Mg8NiRh3 in C2/m by r2SCAN meta-GGA → average volume per atom 16.9 Å³/atom
NaLiSeO4 in I-4 by HSE06 hybrid DFT → average volume per atom 15.0 Å³/atom
NiAl2S4 in C2/m, same cell size and shape as NiGa2S4 by DFT-LDA → largest atomic spin magnetic moment 1.083 μ_B
PbO2 in I41/amd by DFT (PBEsol) → average volume per atom 16.1 Å³/atom [expt.: PbO2 (P42/mnm): volume 13.87 Å³/atom (diffraction)]
Sr2CAs2ClBr in Cm by DFT (PBEsol) → lowest optical phonon frequency at Γ (imaginary shown as negative) 31.99 cm^-1
ZrCoCuZn in F-43m by PBEsol+DMFT → largest persistent d-electron local moment in the paramagnet 0.708 μ_B, maximum short-time (τ = 0) d-shell moment 1.518 μ_B, mass enhancement m*/m 1.960
Sc3PS2 in Immm by DFT (PBEsol) (remark: without LO-TO splitting) → highest optical phonon frequency at Γ 365 cm^-1
SrCaPt3Zn in R3m by PBEsol+SOC → density of states N(E) averaged over approximately E_F ± 0.2 eV 0.296 states/eV per atom
La2GaCoO6 in R-3 by r2SCAN meta-GGA (remark: without LO-TO splitting) → highest optical phonon frequency at Γ 727 cm^-1
SrPdH6 in R-3m, -0.75% strain applied along the [0001] axis by DFT (PBEsol) → static dielectric constant 14.0
La2Pd3 in Immm by HISS → average volume per atom 22.8 Å³/atom
HfTa3C2N2 in P3m1 by MACE-MPA-0 (machine-learned potential) → compression modulus 287 GPa